Compound & Symmetry & Case & Theory & Remark & Result & experiment \\
\hline
face-centered cubic platinum & - & uniaxial strain ∥ [001]: -2.4% & LAK & - & atomic volume 16 Å³ per atom & unstrained Pt (Fm-3m): volume 15.08 Å³/atom (diffraction) \\
TiZr$_3$O$_8$ & P$\bar{4}$3m & - & HSE06 & - & calculated E$_{gap}$ 5.2 eV & - \\
CuTa3Nb2Ru6 & P4mm & - & SevenNet-l3i5 (machine-learned potential) & - & lowest Γ-point phonon frequency excluding acoustic modes (imaginary reported as negative) -77.84 cm^-1 & - \\
Ba2Pd3As3 & Immm & - & r2SCAN & - & near-Fermi-level density of states (DOS, window half-width ≈ 0.4 eV) 0.350 states/eV per atom & - \\
sulfur (S) & P2$_1$/c & - & HSE06+D3(BJ) & - & calculated E$_{gap}$ 3.3 eV & S (Fddd): band gap 2.6 eV (300 K) \\
alpha-uranium trioxide & P$\bar{3}$m1 & - & LAK & doubtful: it includes the strain energy of another functional's geometry & energy per atom referenced to the P212121 structure 58.51 meV atom⁻¹ & - \\
copper(I) cyanide (CuCN) & P6mm & +2.4% biaxial (11$\bar{2}$0) strain at constant perpendicular cell length & BLYP & doubtful: it relaxed to a cell whose proportions differ from the given one's by over 8% & calculated E$_{gap}$ 2.1 eV & - \\
Al$_3$Lu$_9$SO$_2$ & P$\bar{3}$m1 & - & PBEsol & - & atomic volume 20 Å³ per atom & - \\
Mn$_3$Ta$_5$ & P4/mmm & - & TM & - & near-Fermi-level density of states (DOS, window half-width ≈ 0.2 eV) 0.338 states/eV per atom & - \\
Bi$_2$Pb$_5$O$_2$ & P4/mmm & same cell size and shape as Ba$_5$Bi$_2$O$_2$ & HSE06 & doubtful & near-Fermi-level density of states (DOS, window half-width ≈ 0.2 eV) 0.104 states/eV per atom & - \\
InNi$_2$Gd$_2$ & P4/mbm & - & PBEsol & - & stiffness matrix element C13 73.39 GPa; stiffness matrix element C33 110.4 GPa; stiffness matrix element C44 50.59 GPa; largest atomic spin magnetic moment 6.970 Bohr magnetons; Poisson's ratio (Hill) 0.315; aggregate compressional wave velocity V$_P$ 3.835 km/s & - \\
Cu$_2$YLaSi$_2$ & P$\bar{3}$m1 & - & SevenNet-0 (machine-learned potential) & - & stiffness matrix element C44 33.66 GPa; Poisson's ratio (Hill) 0.342; aggregate compressional wave velocity V$_P$ 4.712 km/s; transverse wave speed c$_T$ in a polycrystalline solid 2.311 km/s; θ$_D$^el 284.6 K & - \\
Rb2NaBi & P63/mmc & - & PET-MAD-S 1.6 (machine-learned potential) & - & incompressibility 11 GPa & - \\
Zn$_4$Cd$_2$S$_5$Se & P3m1 & - & PET-OMat-S (machine-learned potential) & - & lowest Γ-point phonon frequency excluding acoustic modes (imaginary reported as negative) 29.48 cm^-1 & - \\
Al$_5$Ir$_2$Co$_2$Rh & P4/mmm & - & PBEsol & - & atomic volume 13 Å³ per atom & - \\
Cu$_2$ScLuO$_2$Se$_2$ & P4mm & uniaxial strain ∥ [110]: -1.5% & r2SCAN & - & median optical transition energy E$_{med}$ 5.563 eV; strain energy E$_s$ 1.675 meV atom⁻¹; uniaxial stress σ (positive in tension) -2.234 GPa & - \\
Ir$_2$PtSi$_2$ & P$\bar{3}$m1 & - & TM & - & atomic volume 14 Å³ per atom & - \\
Cr$_5$MgO$_8$ & F$\bar{4}$3m & - & HSEsol & - & net spin moment 1.1 μ_B/atom & - \\
CrLiTl$_2$H$_6$ & P$\bar{3}$m1 & - & MACE-MPA-0 (machine-learned potential) & - & stiffness matrix element C44 0.60 GPa; Poisson's ratio (Hill) 0.205 & - \\
GaAlNp & P6/mmm & +3.6% biaxial (0001) strain at constant perpendicular cell length & PBEsol & - & near-Fermi-level density of states (DOS, window half-width ≈ 0.4 eV) 1.583 states/eV per atom; spin polarization around the Fermi energy 46.22 %; largest atomic spin magnetic moment 3.407 Bohr magnetons; strain energy E$_s$ 29.16 meV atom⁻¹; average in-plane stress (tensile positive) 6.627 GPa & - \\
SnGe3Se3Te & Amm2 & - & PBEsol & - & lowest Γ-point phonon frequency excluding acoustic modes (imaginary reported as negative) 18.83 cm^-1 & - \\
PbGeSi3 & Imm2 & - & r2SCAN & - & atomic volume 24 Å³ per atom & - \\
VMnInF$_6$ & P312 & uniaxial strain ∥ [11$\bar{2}$0]: -1.2% & HSE06 & - & calculated E$_{gap}$ 3.1 eV & - \\
ZnSr$_3$ & P4/mmm & +3% biaxial strain parallel to (001) & PBEsol & - & near-Fermi-level density of states (DOS, window half-width ≈ 0.2 eV) 0.951 states/eV per atom; average band velocity magnitude at E$_F$ 3.310 10⁵ m/s; strain energy E$_s$ 5.231 meV atom⁻¹; average in-plane stress (tensile positive) 0.864 GPa & - \\